Computed values

Compound & Symmetry & Case & lab value & Functional & Remark & Result \\
\hline
BiZn$_{4}$CsAs$_{2}$ & P4/mmm & P = 1 GPa & - & optB88-vdW & - & electronic density of states near the Fermi level (within about 0.2 eV) 0.143 states/eV per atom \\
TiZrBSe & P-6m2 & - & - & LDA & - & electronic density of states near the Fermi level (within about 0.2 eV) 0.521 states/eV per atom \\
WNbB & Cmcm & - & - & GGA-PBEsol & - & electronic density of states near the Fermi level (within about 0.2 eV) 0.321 states/eV per atom; arithmetic mean of the Voigt and Reuss shear moduli 181.8 GPa; Hill-averaged Young's modulus 452.8 GPa; (ρλ)_avg over directions 15.46 10⁻¹⁶ Ω m²; Hill-averaged Poisson ratio 0.246; isotropic aggregate V$_{P}$ 6.561 km s⁻¹ \\
Pd$_{2}$LaSr & P4/mmm & - & - & HSE & - & electronic density of states near the Fermi level (within about 0.2 eV) 0.558 states/eV per atom \\
Au2Al & I4/mcm & - & - & SCAN & doubtful & electronic density of states near the Fermi level (within about 0.2 eV) 0.209 states/eV per atom \\
PdAuCuSn2 & P3m1 & - & - & WC & - & electronic density of states near the Fermi level (within about 0.2 eV) 0.334 states/eV per atom \\
Al$_{2}$NiAu$_{2}$Zr$_{3}$Mg & Amm2 & keeping the MgZr$_{3}$Ir$_{2}$NiAl$_{2}$ lattice & - & r2SCAN+SOC & - & electronic density of states near the Fermi level (within about 0.2 eV) 0.498 states/eV per atom \\
Sc4Zn3Si & R-3m & - & - & r²SCAN & - & electronic density of states near the Fermi level (within about 0.2 eV) 0.625 states/eV per atom \\
A15 AuTa$_{3}$ & - & +1% strain along the [001] axis, no transverse cell relaxation & - & HSE & - & electronic density of states near the Fermi level (within about 0.2 eV) 1.080 states/eV per atom; strain-induced change in total energy 2.191 meV atom⁻¹; uniaxial stress σ (positive in tension) 4.056 GPa \\
Ru$_{5}$Ge & P2/m & ε_[010] = +2%, uniaxial & - & r2SCAN+SOC & - & electronic density of states near the Fermi level (within about 0.2 eV) 1.032 states/eV per atom; strain-induced change in total energy 4.089 meV atom⁻¹; uniaxial stress σ (positive in tension) 4.895 GPa \\
Ga$_{4}$AlSr & P6/mmm & keeping the SrMgGa$_{4}$ lattice & - & HISS & - & electronic density of states near the Fermi level (within about 0.2 eV) 0.317 states/eV per atom \\
MoSnS$_{4}$ & Cm & - & - & LDA & - & electronic density of states near the Fermi level (within about 0.2 eV) 0.338 states/eV per atom \\
RhAg2 & I4/mmm & - & - & PBEsol+SOC & - & electronic density of states near the Fermi level (within about 0.2 eV) 0.959 states/eV per atom; maximum spin magnetic moment on a single atom 0.341 Bohr magnetons; maximum magnitude of the site-projected orbital moment 0.043 Bohr magnetons \\
VNiSi & P63/mmc & - & - & r²SCAN & - & electronic density of states near the Fermi level (within about 0.2 eV) 0.852 states/eV per atom; direction-averaged Drude plasma frequency 3.032 eV; in-plane Drude plasma frequency 3.009 eV; bare c-axis plasma frequency ω$_{p}$,c 3.079 eV; (ρλ)_avg over directions 12.55 10⁻¹⁶ Ω m²; basal-plane resistivity scaling figure of merit (ρ$_{0λ}$) 13.14 10⁻¹⁶ Ω m² \\
GaVO$_{2}$ & R-3m & - & - & WC & - & electronic density of states near the Fermi level (within about 0.2 eV) 0.667 states/eV per atom; average Fermi velocity 2.897 10⁵ m/s \\
tetragonal Fe2B & I4/mcm & at 16 GPa & Fe2B (tetragonal CuAl2-type, I4/mcm) at ambient pressure: ordered moment 1.9 μB (for Fe) & HSE & - & electronic density of states near the Fermi level (within about 0.2 eV) 0.227 states/eV per atom; DOS spin polarization near E$_{F}$ -7.74 %; maximum spin magnetic moment on a single atom 2.744 Bohr magnetons \\
PtCa$_{2}$P & Amm2 & - & - & r²SCAN & - & electronic density of states near the Fermi level (within about 0.2 eV) 0.578 states/eV per atom; average Fermi velocity 2.965 10⁵ m/s; direction-averaged Drude plasma frequency 2.791 eV; (ρλ)_avg over directions 23.84 10⁻¹⁶ Ω m² \\
Sn$_{3}$PtBa & I4mm & - & - & PBEsol+SOC & - & electronic density of states near the Fermi level (within about 0.2 eV) 0.339 states/eV per atom \\
Cd$_{3}$AgLa$_{2}$ & P-6m2 & P = 1.5 GPa & - & r²SCAN & - & electronic density of states near the Fermi level (within about 0.2 eV) 0.673 states/eV per atom \\
ZnZrSc$_{2}$N & P4/mmm & - & - & GGA-PBEsol & - & electronic density of states near the Fermi level (within about 0.2 eV) 0.399 states/eV per atom; arithmetic mean of the Voigt and Reuss shear moduli 94.14 GPa; Hill-averaged Young's modulus 226.8 GPa; elastic stiffness coefficient c$_{11}$ 256.9 GPa; elastic stiffness coefficient c$_{12}$ 55.58 GPa; elastic stiffness coefficient c$_{13}$ 54.97 GPa \\
Ca5Mg & P-62m & - & - & WC & doubtful: the average over energy may be far from the value at the Fermi level itself, and can even change the other way & electronic density of states near the Fermi level (within about 0.2 eV) 1.006 states/eV per atom \\
Ti6O & P-31m & - & - & r2SCAN-L & - & electronic density of states near the Fermi level (within about 0.2 eV) 0.738 states/eV per atom \\
C15 NbCo2 & Fd-3m & - & - & HSE & - & electronic density of states near the Fermi level (within about 0.2 eV) 0.908 states/eV per atom \\
GaCoFeHf & F-43m & - & - & GGA-PBEsol & - & electronic density of states near the Fermi level (within about 0.2 eV) 0.197 states/eV per atom; average Fermi velocity 2.478 10⁵ m/s; arithmetic mean of the Voigt and Reuss shear moduli 109.2 GPa; Hill-averaged Young's modulus 277.4 GPa; elastic stiffness coefficient c$_{11}$ 338.4 GPa; elastic stiffness coefficient c$_{12}$ 133.2 GPa \\